Within DFT-PBEsol, Pt₈Rh (space group I4/mmm, tetragonal) (under uniaxial strain of +1.5% in the [001] direction) is found to have an average volume per atom of 15 Å3/atom.
TaCu (space group Cmcm) was studied in DFT-HSE06, where its formation energy from the elements equals 0.2 eV/atom.
Ni₂N (dinickel nitride) (space group Pbcn, orthorhombic) (using the Mn₂N cell parameters) was studied in DFT-PBEsol, where its density of states N(E) averaged over approximately E_F ± 0.4 eV equals 0.922 states/eV per atom.
B₂Ge₂H₁₂N₂ (space group P2₁/c, monoclinic) was studied in DD-PBE0, where its calculated E_g equals 6.5 eV.
GaAl3BAs5 (space group R3m) (R3m order with 21% unlike pairs) was studied in PET-MAD-S 1.6+D3(BJ) (machine-learned potential), where its C44 equals 43.00 GPa, its largest normal-mode wavenumber at the simulation cell's Brillouin-zone center equals 626.4 cm⁻¹, its energy difference ΔE with respect to the R3m arrangement having 14% dissimilar-atom pairs equals 7.175 meV atom⁻¹, its Poisson's ratio (Voigt–Reuss–Hill average) equals 0.249, its empirically estimated Vickers hardness equals 7.103 GPa and its polycrystalline longitudinal sound velocity equals 5.726 km/s.
Within rev-vdW-DF2, Ge3SSe3Te2 (space group P3m1) is found to have a density of states N(E) averaged over approximately E_F ± 0.2 eV of 0.521 states/eV per atom.
BrCdCl₂Rb (space group P4/mmm, tetragonal) (using the CsCdCl₂Br cell parameters) was studied in GW (G0W0@HSE06), where its calculated direct band gap equals 4.493 eV.
Within DFT-PBEsol, CdMg₅S₅Se (space group P3m1, trigonal) is found to have a C13 of 42.58 GPa, a C33 of 79.37 GPa, a C44 of 15.81 GPa, a Poisson's ratio (Voigt–Reuss–Hill average) of 0.365, a polycrystalline longitudinal sound velocity of 5.329 km/s and a polycrystalline transverse sound velocity of 2.460 km/s.
Within rSCAN, Ge₂Si₄Ta₃ (space group C2, monoclinic) is found to have a density of states N(E) averaged over approximately E_F ± 0.2 eV of 0.344 states/eV per atom.
MgZnO2 (space group R-3m) was studied in DFT-r2SCAN, where its total energy with respect to the Pmmn structure equals 0.58 meV atom⁻¹.
Within DFT-PBEsol, Ge₅N₈Si (space group Pm, monoclinic) (remark: doubtful: two programs disagree under PBEsol) is found to have a harmonic average of the effective mass of holes over crystal directions of 7.184 m_0.
Experimentally, unstrained BaF2 (Fm-3m) has a volume of 19.86 Å³/atom (diffraction). Within DFT-PBEsol, BaF₂ (barium fluoride) (space group P4/nmm, tetragonal) (under uniaxial strain of -1% in the [110] direction) is found to have an average volume per atom of 18 Å3/atom.